We ran DFT (r2SCAN) on hexagonal Gd$_6$IrAu$_2$ (P-62m, No. 189) and found that its atomic volume is 26.3 A^3/atom. We ran DFT (r2SCAN) on rhombohedral ordered Li$_4$Sn$_{0.5}$Si$_{0.5}$ (R-3m, No. 166) and found that its atomic volume is 16.6 A^3/atom. When Ba2Bi2O2S3 (C2/m) is calculated with r²SCAN+rVV10, the atomic volume is 24.4 A^3/atom. When rhombohedral LiCdInF$_6$ (R3, No. 146) is calculated with DFT (r2SCAN), the atomic volume is 13.8 A^3/atom. We ran DFT-PBE on hexagonal ZrTiSi (P-62m, No. 189) and found that its atomic volume is 17.7 A^3/atom. When tetragonal U$_2$Mo (I4/mmm, No. 139) is calculated with DFT-PBE, the atomic volume is 19.0 A^3/atom. Measurements on Zr3Co (Cmcm) find a volume of 19.83 Å³/atom (diffraction). We ran DFT-PBEsol on Zr3Co (Pnma) and found that its atomic volume is 19.3 A^3/atom. We ran r²SCAN+rVV10 on orthorhombic Ba$_3$Ca$_3$TlBi$_2$F (Amm2, No. 38) and found that its atomic volume is 34.7 A^3/atom. In the lab, GdTaO4 (P2/c) shows a volume of 12.61 Å³/atom (diffraction). We ran DFT-PBE on M'-type gadolinium tantalate and found that its atomic volume is 12.9 A^3/atom. We ran DFT (r2SCAN) on orthorhombic K$_2$AgTaSe$_4$ (Fddd, No. 70) and found that its atomic volume is 31.0 A^3/atom. We ran DFT (r2SCAN) on MnInAlS4 (I-4) and found that its atomic volume is 23.2 A^3/atom. When BaAlSi5O2N7 (P1) is calculated with DFT (r2SCAN), the atomic volume is 12.2 A^3/atom. We ran DFT-PBEsol on cubic Ba$_2$LaTaO$_6$ (Fm-3m, No. 225) and found that its atomic volume is 16.2 A^3/atom. When monoclinic LaVO$_3$(TeO$_3$) (P2$_1$, No. 4) (no spin) is calculated with r²SCAN+rVV10, the atomic volume is 14.7 A^3/atom. We ran DFT (r2SCAN) on trigonal Li$_3$Sc$_3$Nb$_2$C$_4$ (P-3m1, No. 164) and found that its atomic volume is 15.7 A^3/atom. We ran DFT (r2SCAN) on tetragonal U$_2$Ni$_2$Sn (P4/mbm, No. 127) and found that its atomic volume is 19.7 A^3/atom. When trigonal CsKNaSb (P-3m1, No. 164) is calculated with DFT-PBE, the atomic volume is 43.1 A^3/atom. When tetragonal Ta$_4$NiP (I422, No. 97) is calculated with DFT (r2SCAN), the atomic volume is 15.4 A^3/atom. We ran DFT-PBE on tetragonal CsKSe (P4/nmm, No. 129) and found that its atomic volume is 44.7 A^3/atom. When orthorhombic strontium thiogallate (SrGa$_2$S$_4$) (Fddd, No. 70) is calculated with DFT (r2SCAN), the atomic volume is 23.7 A^3/atom. We ran r²SCAN+rVV10 on monoclinic NiRhTe$_4$ (C2/m, No. 12) and found that its atomic volume is 23.5 A^3/atom. When monoclinic Ca$_2$MgP$_2$ (P2$_1$/c, No. 14) is calculated with DFT (r2SCAN), the atomic volume is 23.4 A^3/atom. In the lab, Gd2OS2 (P21/c) shows a volume of 19.89 Å³/atom (293 K, diffraction). When monoclinic Gd$_2$OS$_2$ (P2$_1$/c, No. 14) is calculated with DFT-PBE, the atomic volume is 20.2 A^3/atom. When Pb2CdWO6 (R3) is calculated with DFT (r2SCAN), the atomic volume is 14.2 A^3/atom.